With PET-OMAD-S (machine-learned potential), we obtain for Rb₂SrCdAs₂ (space group P4̄m2, #115) a volume of 32.4 Å³ per atom.

Experiment gives ScSb (Fm-3m) a volume of 25.14 Å³/atom (diffraction). With DFT-r2SCAN, we obtain for ScSb (space group Pm-3m) a volume of 23.8 Å³ per atom.

With DFT-PBEsol, we obtain for a sheet of ZnIn2Se4 a mean in-plane Young's modulus of the sheet of 75.15 N/m.

With DFT-PBEsol, we obtain for Co₂NbGe₂ (space group I4/mmm, #139) an elastic constant C33 of 323.6 GPa, an elastic constant C44 of 67.43 GPa, a Poisson's ratio (Hill average) of 0.323, a longitudinal speed of sound in a polycrystal of 5.891 km/s, a transverse speed of sound in a polycrystal of 3.012 km/s and an elastic Debye temperature of 421.5 K.

With mTASK, we obtain for InGa₆P₄Sb₃ (space group Cm, #8) a median energy of the optical transitions of 4.682 eV.

With SCAN+rVV10, we obtain for Cs₂RhCl₅ (space group P4/mmm, #123) a magnetic moment of 0.03 μB per atom.

Calculations on Ga₂Se₂Te (space group I4₁md, #109) (+1% biaxial strain in (100), no Poisson relaxation) with DFT-HSE06 yield a computed smallest direct gap of 2.584 eV, a hole mass (harmonic mean over directions) of 0.518 m_e, an energy relative to the unstrained cell of 0.784 meV/atom and a mean in-plane stress, positive in tension of 0.552 GPa.

With DFT-r2SCAN, we obtain for Sr₄SnGeO₈ (space group Cmmm, #65) a volume of 13.9 Å³ per atom.

With DFT (LDA), we obtain for CaPdAs (space group P-6m2) a density of states within about 0.2 eV of the Fermi level of 0.416 states/eV per atom and a mean Fermi velocity of 6.418 10⁵ m/s.

Calculations on Hf₃Br₂Cl₄ (space group P3m1, #156) (-1.5% (0001) biaxial strain) with DFT (LDA) yield a computed band gap of 0.42 eV.

Calculations on Mn₂Ir₂Co₂GaSi (space group P4̄m2, #115) with DFT-r2SCAN yield a magnetic moment of 1.14 μB per atom.

With PET-OMat-S (machine-learned potential), we obtain for Hf₃PdO (space group Cmcm, #63) a bulk modulus of 160 GPa.

Calculations on Ca5Sc3 (space group Cmmm) with DFT-PBEsol yield a density of states within about 0.2 eV of the Fermi level of 1.964 states/eV per atom, a shear modulus (Hill average) of 7.28 GPa, a Young's modulus (Hill average) of 19.96 GPa, a Poisson's ratio (Hill average) of 0.371, a longitudinal speed of sound in a polycrystal of 4.055 km/s and a transverse speed of sound in a polycrystal of 1.835 km/s.

With WC, we obtain for Ag2Zn5Al (space group I4/mmm) (started as I4mm) a computed band gap of 0.00 eV.

With SOGGA11, we obtain for Ag₄In₃ (space group I4/mmm, #139) (remark: doubtful) a density of states within about 0.2 eV of the Fermi level of 0.294 states/eV per atom.

With DFT-HSE06, we obtain for Pb3CdSe4 (space group I4/mmm) (I4/mmm order) a density of states within about 0.4 eV of the Fermi level of 0.025 states/eV per atom.